Simulation summary

AuAg$_{4}$Sn (Amm2) by PBEsol => volume 17.8 Å³ per atom
Ti$_{3}$SiO (Cmcm) by r2SCAN => volume 13.0 Å³ per atom
MoCo$_{8}$ (I4/mmm) by PET-OMat-S (machine-learned potential) => volume 11.2 Å³ per atom
Ge3SnSi4 (Cm) by GFN1-xTB (tight binding) => volume 23.7 Å³ per atom
tantalum disilicide (TaSi$_{2}$) (I4/mmm) by PBEsol => volume 14.4 Å³ per atom [lab value: TaSi2 (P6422): volume = 14.47 Å³/atom (diffraction)]
Sr2Pb2S2TeSe (Pm) by PBEsol => volume 29.1 Å³ per atom
FeAu4 (I4/mmm) by EAM (force field) => volume 15.8 Å³ per atom
Al$_{5}$NAs$_{4}$ (Cm) by HSE06 => volume 19.7 Å³ per atom
Ta8CuAuGa2 (P422) by r2SCAN => volume 16.9 Å³ per atom
zircon scandium vanadate by PBEsol => volume 11.6 Å³ per atom [lab value: volume = 11.72 Å³/atom (diffraction)]
Fe2TeSeS2 (Pm, no. 6) by PET-OMat-S (machine-learned potential) => volume 16.7 Å³ per atom
Mg$_{2}$Au (C2/m) by PBEsol => volume 18.4 Å³ per atom [lab value: Mg2Au (Pnma): volume = 19.01 Å³/atom (diffraction)]